First-principles data

Calculations on tetragonal Cs2LiYCl6 in P4/mmm, No. 123 (P4/mmm ordering, 67% unlike pairs) with r²SCAN+SOC (remark: doubtful: it includes the strain energy of another functional's geometry) yield a total-energy difference E − E(ordered Fm-3m) of 43.54 meV per atom.
With DFT-LDA, we obtain for trigonal Fe3Co2Ni in P-3m1, No. 164 a magnetization M of 1.95 μB/atom.
Calculations on rhombohedral ZnSiN2 in R3m, No. 160 (-2.25% strain applied along the [11-20] axis) with DFT (PBEsol) yield a mean ε_trans of 0.597 %.
Calculations on monoclinic TiSiO4 in P2, No. 3 (-2.4% strain applied along the [010] axis) with DFT (PBEsol) (remark: doubtful) yield a direction-averaged hole mass m_h (harmonic mean) of 2.000 m0.
Calculations on rhombohedral In2GaAlSe6 in R3, No. 146 with PBE+D3(BJ) (remark: doubtful) yield a DOS near E_F (about ±0.2 eV) of 0.021 states/eV per atom.
With LAK, we obtain for rhombohedral InAl4P2As3 in R3m, No. 160 (+2% strain applied along the [0001] axis) an average electron effective mass of 0.36 m0.
Calculations on a sheet of SnZrS2Se2 (fixed SnPtS2Se2 cell) with HSE03 yield an ionization potential (IP) of 6.22 eV.
Calculations on tetragonal Ru8N5 in P4/mmm, No. 123 with DFT (PBE) yield a calculated band gap E_g of 0.00 eV.
Calculations on trigonal GaAlBN3 in P3m1, No. 156 with HSE06 hybrid DFT yield a calculated band gap E_g of 4.56 eV.
With PW91, we obtain for trigonal ordered Mg0.5Zn0.5O in P3m1, No. 156 a mean atomic volume of 12.3 Å³/atom.
With DFT (PBE), we obtain for trigonal Cd3S2Se in P3m1, No. 156 (at 3 GPa) a mean atomic volume of 26.1 Å³/atom.
With DFT (PBE), we obtain for cubic perovskite CaMoO3 a mean atomic volume of 12.4 Å³/atom. When CaMoO3 (Pnma) is measured, the volume is 11.84 Å³/atom (diffraction).
Calculations on cubic BaCl2 with DFT (PBEsol) yield a static dielectric constant ε_0 of 7.6. Measurements on BaCl2 (Pnma) find a static permittivity of 9.81 (298 K).
With LAK, we obtain for Hf2Nb3N5 in R-3m a DOS near E_F (about ±0.2 eV) of 0.385 states/eV per atom.
Calculations on monoclinic GeSSe in Cc, No. 9 with PET-OMAD-S (machine-learned potential) yield a mean atomic volume of 25.1 Å³/atom.
Calculations on rhombohedral SrLa2TiO6 in R32, No. 155 with AM05 yield a mean atomic volume of 17.2 Å³/atom.